silver copper sulfide (AgCuS) in Cmcm, no. 63, substitutional magnesium on the copper site, 25% Mg doping
functional: hybrid DFT (HSE06)
calculated widest gap near the Fermi level: 0.580 eV
calculated gap between filled and empty levels: 0.000 eV
experiment: undoped AgCuS (room-temperature orthorhombic (beta), Cmc21): band gap 0.9 eV (optical diffuse reflectance)

Y₂SSeH₂ in P3̄m1, no. 164
functional: hybrid DFT (HSE06)
calculated widest gap near the Fermi level: 2.817 eV
calculated gap between filled and empty levels: 2.817 eV

Y₆ScInN₈ in P2/m, no. 10, substitutional phosphorus on the nitrogen site (site 3 of 4), sublattice concentration 1/16
functional: r2SCAN+D3(BJ)
calculated widest gap near the Fermi level: 0.830 eV
calculated gap between filled and empty levels: 0.830 eV

Mg₃Cd₃S₂Se₄ in P3m1, no. 156, neutral cadmium-on-magnesium antisite (next to 3 S and 1 Se), 36 atoms/cell
functional: hybrid DFT (HSE06)
calculated widest gap near the Fermi level: 2.047 eV
calculated gap between filled and empty levels: 2.047 eV

Rb₂HgO₂ in I4/mmm, no. 139, substitutional cadmium on the mercury site, sublattice concentration 1/9
functional: PBEsol+D3(BJ)
calculated widest gap near the Fermi level: 1.958 eV
calculated gap between filled and empty levels: 1.958 eV

Pb₂SnS₂Te in P3m1, no. 156, neutral tin-on-lead antisite (site 2 of 4), 36 atoms/cell
functional: HSE12s
remark: doubtful: the cells may differ in a second way, such as a distortion that only some of them made, so their differences needn't come from the stated change
calculated widest gap near the Fermi level: 0.565 eV
calculated gap between filled and empty levels: 0.565 eV

CsHg₂InSe₄ in I222, no. 23
functional: DD-RSH-CAM
calculated widest gap near the Fermi level: 2.870 eV
calculated gap between filled and empty levels: 2.870 eV

potassium pentaselenide (K₂Se₅) in C2/m, no. 12, neutral selenium vacancy (5-fold site), 28 atoms/cell
functional: hybrid DFT (HSE06)
calculated widest gap near the Fermi level: 1.604 eV
calculated gap between filled and empty levels: 1.604 eV

KThCuS₃ in Cmcm, no. 63, neutral sulfur vacancy (6-fold site), 36 atoms/cell
functional: hybrid DFT (HSE06)
calculated widest gap near the Fermi level: 1.600 eV
calculated gap between filled and empty levels: 0.996 eV
experiment: undoped KThCuS3 (Cmcm): band gap 2.95 eV (optical measurement)

hexagonal GeSb4Te7 in P-3m1, C substituting for Ge, 1 in 4
functional: PBE0
calculated widest gap near the Fermi level: 1.022 eV
calculated gap between filled and empty levels: 1.022 eV
experiment: GeSb4Te7 (amorphous): optical gap 0.5 eV (film, optical transmission)

Cd₂Zn₂SeTe₃ in Pm, no. 6, neutral interstitial oxygen atom, 32 atoms/cell
functional: hybrid DFT (HSE06)
calculated widest gap near the Fermi level: 1.745 eV
calculated gap between filled and empty levels: 1.745 eV

ilmenite-type zinc metasilicate in R3̄, no. 148, substitutional germanium on the silicon site, 12.5% Ge doping
functional: DSH
calculated widest gap near the Fermi level: 7.263 eV
calculated gap between filled and empty levels: 7.263 eV

Rb₂NaAsF₆ in Fm3̄m, no. 225, substitutional magnesium on the sodium site, sublattice concentration 1/4
functional: DFT (r2SCAN)
calculated widest gap near the Fermi level: 3.040 eV
calculated gap between filled and empty levels: 0.000 eV

MgNiO₃ in R3̄, no. 148, neutral oxygen vacancy, 40 atoms/cell
functional: GW (G0W0 from r2SCAN)
calculated widest gap near the Fermi level: 1.965 eV
calculated gap between filled and empty levels: 1.965 eV

magnesium metasilicate (MgSiO₃) in Imm2, no. 44, substitutional sulfur on the oxygen site (site 1 of 4), sublattice concentration 1/18
functional: DD-PBE0
calculated widest gap near the Fermi level: 5.985 eV
calculated gap between filled and empty levels: 5.985 eV
experiment: undoped MgSiO3 (enstatite, Pbca): band gap 8.8 eV (300 K, normal-incidence specular reflectance)

Rb₂NaTlF₆ in Fm3̄m, no. 225, substitutional lead on the thallium site, sublattice concentration 1/4
functional: evGW0@r2SCAN
remark: doubtful
calculated widest gap near the Fermi level: 3.576 eV